Computed values

Within revPBE, InGa4AlN6 (space group #156) (under uniaxial strain of -3% in the [0001] direction, other dimensions fixed) is found to have an electron band mass of 0.19 mₑ.

CoPdSi2 (space group #4) was studied in WC, where its calculated band-gap energy equals 0.00 eV.

Hf3V3Al6C10 (space group #164) was studied in DFT-PBEsol, where its enthalpy of formation equals -0.37 eV atom⁻¹.

RuIr (space group #166) (under +3.6% shear between [0001] and [1-100]) was studied in DFT-r2SCAN, where its near-Fermi-level density of states (DOS, window half-width ≈ 0.2 eV) equals 0.886 states/eV per atom, its average electron speed at the Fermi level equals 7.099 10⁵ m/s, its elastic strain energy equals 12.37 meV/atom and its tangential stress equals 7.790 GPa.

LaTaO4 (space group Cmc21) (+3% biaxial strain in the (001) plane, other dimensions held) was studied in DFT-PBE (remark: doubtful), where its electron band mass equals 1.60 mₑ.

HfTaAlC (space group P-3m1) was studied in DFT (LDA) (remark: doubtful: it includes the strain energy of another functional's geometry), where its enthalpy of formation equals -0.64 eV atom⁻¹.

alpha-Ta2C (space group P-3m1) (+2.4% biaxial strain in the (0001) plane) was studied in DFT-PBEsol, where its strain component in the direction normal to (0001) equals -1.336 %.

Within DFT (LDA), chalcopyrite ZnGeAs2 (space group #122) (uniaxial [001] strain of +1.5%) (remark: without LO-TO splitting) is found to have a maximum zone-center phonon frequency (no LO-TO splitting) of 275 cm⁻¹. When unstrained ZnGeAs2 (I-42d) is measured, the highest zone-centre phonon is 276 cm⁻¹ (room-temperature micro-Raman).